DFT results

formula  space group  case  method  remark  result  measured
Sr2AlNbO6  Fm-3m  Ca substituting for Nb, 1 in 4  r2SCAN  -  substitution energy 8.9 eV  -
ThRh4B4  P4_2/nmc  Gd replacing Th (Gd_Th), substitution level 1/4  PBEsol  -  cell length a 5.322 Å; c-axis length 7.468 Å; average of the 24 shortest interatomic distances from the doping site 3.074 Å; relative change in volume per atom -0.706 %  -
barium diazide(010) slab  P2_1/m  slab thickness = 4.3 Å  HSE06  -  calculated minimum direct energy gap 4.784 eV  -
La2SnI2  P-3m1  atomically thin sheet, 1L  rVV10  -  conduction band minimum below the vacuum level 4.3 eV  -
Y6Ni3PtAg6  P-6  -  r2SCAN  -  theoretical density 7.779 g/cm^3; avg. NN distance r_NN 2.831 Å; cell length a 7.261 Å; c-axis length 7.256 Å; average nearest-neighbor distance around Pt (CN = 9) 2.891 Å; average nearest-neighbor distance around Ni (CN = 9) 2.839 Å  -
WCo2Ni  I4/mmm  -  HSE06  doubtful: it includes the strain energy of another functional's geometry  enthalpy of formation 0.4 eV/atom  -
LiInS2  Pna21  (100) surface, 3.4 Å film  r2SCAN  -  calculated band gap 2.9 eV  bulk LiInS2 (orthorhombic wurtzite-type (beta-NaFeO2 type), Pna21): band gap = 3.72 eV (single crystal, 80 K, optical absorption edge)
CsPdCl3(110) slab  Ibam  slab thickness = 8.3 Å  LDA  doubtful: it includes the strain energy of another functional's geometry  γ_surf 0.2 J m⁻²  -
MgPt2In  -  film with its surfaces parallel to the (100) planes, ~8 Å thick ({110} of the parent tetragonal lattice)  optB86b-vdW  -  WF 4.4 eV  -
ZrVPt6  P4/mmm  neutral vacancy on the Pt sublattice (v_Pt) (next to 8 Pt, 2 V and 2 Zr), 32 atoms per supercell  r2SCAN  -  mean radial shift ⟨Δr⟩ of the defect's first neighbours (negative if inward) -0.047 Å; greatest distance moved by any host atom 0.084 Å  -
CaLa2Se4  P2/m  -  TPSSh  -  calculated width of the largest electronic gap close to E_F 1.911 eV; calculated HOMO-LUMO gap 1.911 eV  -
ordered WS1.5Se0.5  Pc  -  rVV10  -  volume per atom 19 Å³/atom  -
Li2HgSiSe4(100) slab  I-42m  slab thickness = 5.7 Å  HSE06  -  avg. NN distance r_NN 2.327 Å; film thickness (nucleus to nucleus) 5.667 Å; closest atom–atom distance 2.177 Å  -
Rb2Cu2TiTe4  C222  -  PBEsol+DMFT  -  largest paramagnetic-state d-shell local moment at long times 0.000 μ_B; maximum instantaneous local moment of a d shell 1.559 μ_B  -
YIrGa  Pnma  (001) surface, 7.7 Å film  HSE03  doubtful: it includes the strain energy of another functional's geometry  γ_surf 1.6 J m⁻²  -
Ni2AuIn4(10-11) slab  R-3m  slab thickness = 10.7 Å  PBEsol  -  density of states N(E) averaged over approximately E_F ± 0.2 eV 0.451 states/eV per atom  -
Zr3Au2Al  Fd-3m  Sc replacing Zr (Sc_Zr), substitution level 1/12  LDA  -  calculated HOMO-LUMO gap 0.000 eV  -
Ta2NbWC4  R3m  (11-20) surface, 4.7 Å film  HSE06  doubtful: it includes the strain energy of another functional's geometry  γ_surf 3.4 J m⁻²  -
Mg5CrSi6O18  P-1  middle pair  PBEsol  doubtful: the cells may differ in a second way, such as a distortion that only some of them made, so their differences needn't come from the stated change  pair binding energy (negative = bound) -0.059 eV  -
V8Ir(100) slab  I4/mmm  slab thickness = 13.3 Å  PET-OMAD-S (machine-learned potential)  -  γ_surf 3.0 J m⁻²  -
LiBa2RuO6  Fm-3m  (110) surface, 11.3 Å film  HSE06  doubtful  calculated band gap 0.4 eV  -
Mg9AlPd4Cu2  P1  far configuration  HSE06  doubtful: it includes the strain energy of another functional's geometry  pair binding energy (negative = bound) 0.116 eV  -
Rh4Co  C2/m  -  r2SCAN  doubtful  incompressibility 257 GPa  -
TaNb4VC3  P1  neutral vacancy on the C sublattice (v_C) (next to 4 Nb and 2 Ta), 36 atoms per supercell  HSE06  -  density of states N(E) averaged over approximately E_F ± 0.4 eV 0.341 states/eV per atom  -
Ba2PtAl  R3m  -  WC  doubtful: it relaxed to a cell whose proportions differ from the given one's by over 8%  calculated band gap 0.0 eV  -
ordered YPt2In0.5Ga0.5  P-3m1  -  r2SCAN  -  cell length a 4.446 Å; c-axis length 9.096 Å; theoretical density 12.19 g/cm^3; avg. NN distance r_NN 2.755 Å; closest atom–atom distance 2.671 Å  -
Ag2TeI6  P-31m  atomically thin sheet, 4-layer slab  HSE06+D3  -  ionization energy 6.5 eV  -
Pt3SSe2Te3  Cm  atomically thin sheet, 1L  rev-vdW-DF2  doubtful  ionization energy 5.8 eV  -
Rb3Mn2Br7(100) slab  I4/mmm  slab thickness = 7.9 Å  HSE06  not the ground state  net magnetic moment μ 0.8 μ_B/atom  -
IrRh  R-3m  Cu replacing Ir (Cu_Ir), substitution level 1/16  r2SCAN+rVV10  doubtful: it includes the strain energy of another functional's geometry  substitution energy 0.2 eV  -
magnesium tetraboride  Pnma  Y replacing Mg (Y_Mg), substitution level 1/8  optB86b-vdW  doubtful: it includes the strain energy of another functional's geometry  substitution energy -0.7 eV  -
Zr5S4  I4/m  -  SCAN+rVV10  doubtful: it includes the strain energy of another functional's geometry  enthalpy of formation -1.5 eV/atom  -